First-principles data

Task: estimate the PBEsol result for Mg$_2$GeSiN$_4$ [I$\bar{4}$] (under an applied pressure of 10 GPa).
Answer: static dielectric constant 9

Task: estimate the PBE+D3(BJ) result for O1-nickel(IV) oxide (biaxially strained by -0.5% in the (0001) plane) (remark: doubtful).
Answer: static dielectric constant 15

Task: estimate the PBEsol result for Al$_2$PAs [R3m] (-1.5% strain along the [1$\bar{1}$00] axis, no transverse cell relaxation).
Answer: static dielectric constant 11

Task: estimate the LDA result for Sc2InAlN4 [P2/m] (-1% biaxial strain in the (001) plane).
Answer: static dielectric constant 44

Q: What does PBEsol give for half-Heusler TiNiGe [F-43m]?
A: The static dielectric constant is 28.

Task: estimate the PBE result for fluorite-type strontium dichloride [Fm$\bar{3}$m] (applied [110]–[001] shear of +2.25%).
Answer: static dielectric constant 8
In the lab, unstrained SrCl2 (Fm-3m) shows a static permittivity of 9.2 (at 3.75 MHz).

Q: What does PBE+D3(BJ) give for W$_2$SSe$_3$ [P3m1] (uniaxial strain ∥ [1$\bar{1}$00]: -1.5%)?
A: The static dielectric constant is 13.

Task: estimate the PBE+D3(BJ) result for 2H-stannic sulfide (under an applied pressure of 6 GPa).
Answer: static dielectric constant 18
Experimentally, SnS2 (P-3m1) at ambient pressure has a static permittivity of 6.2 (along c).